We ran r²SCAN+rVV10 shifted to the HSE06 gap on Ba$_{2}$FeS$_{3}$ [Pnma, No. 62] and found that its static refractive index n(0) is 2.25, its high-frequency dielectric constant is 5.06, its RI at 589 nm is 2.41, its birefringence Δn at long wavelengths is 0.052, its optical anisotropy Δn (589 nm) is 0.126 and its E$_{onset}$ (direct absorption, α = 1/μm) is 2.47 eV.
When LaAc$_{4}$N$_{5}$ [I4, No. 79] is calculated with r2SCAN, the principal component of the electric field gradient at the lanthanum site is 11.2 ×10²¹ V/m², the asymmetry parameter η of the La EFG tensor is 0.00, the La quadrupolar coupling magnitude is 55.7 MHz, the highest ν$_{NQR}$(La) is 11.9 MHz, the principal component of the electric field gradient at the actinium site is 16.3 ×10²¹ V/m² and the asymmetry parameter η of the Ac EFG tensor is 0.30.
We ran HSE06 on Mg$_{2}$SnGeP$_{4}$ [I$\bar{4}$, No. 82] and found that its calculated direct band gap is 2.27 eV, its calculated E$_{g}$ (with SOC) is 2.26 eV and its calculated direct gap E$_{g}$,dir with spin-orbit coupling included is 2.26 eV.
When pyrochlore Dy$_{2}$V$_{2}$O$_{7}$ is calculated with r²SCAN+U, the elastic shear modulus is 99.7 GPa, the elastic modulus (E) is 259 GPa, the Poisson's ratio (μ) is 0.30, the theoretical density is 7.17 g/cc, the bulk modulus of elasticity is 216 GPa and the elastic anisotropy index Aᵁ is 0.10.
When Ba2LaPdO6 [Fm-3m] is calculated with r2SCAN, the free-carrier plasma frequency is 1.35 eV, the Fermi velocity v$_{F}$ (rms) is 1.42 ×10⁵ m/s, the ρ$_{0}$ × λ is 40.0 ×10⁻¹⁶ Ω m² and the current spin polarisation P is -100 %.
When NaTlCaF$_{6}$ [P4$_{2}$nm, No. 102] is calculated with r2SCAN, the hole eff. mass (ab plane) is 3.9 m₀.
We ran r²SCAN+rVV10 on La$_{6}$Sb$_{3}$As$_{2}$P [C2/m, No. 12] and found that its mean energy of the filled phosphorus 3p states measured from the Fermi level is -1.90 eV.
We ran r²SCAN+U on Sr$_{3}$MnTiO$_{7}$ [I4mm, No. 107] and found that its electron mass m* in the basal (ab) plane is 0.28 m₀.
When WCoP8 [P-31c] is calculated with r2SCAN, the worst-axis ρ$_{0λ}$ is 35.8 ×10⁻¹⁶ Ω m².
We ran r²SCAN+rVV10 on Bi$_{3}$InTe$_{4}$ [I4/mmm, No. 139] and found that its reflectance trough wavelength is 630 nm and its reflectivity at the dip wavelength is 68 %.
When Pu$_{2}$Se$_{3}$ [Pnma, No. 62] is calculated with HSE06, the calculated energy band gap is 0.45 eV.
When GeS (Pnma) is measured, the band gap is 1.59 eV (single crystal, room-temperature absorption). When GeS [Fddd, No. 70] is calculated with HSE06, the calculated energy band gap is 1.19 eV.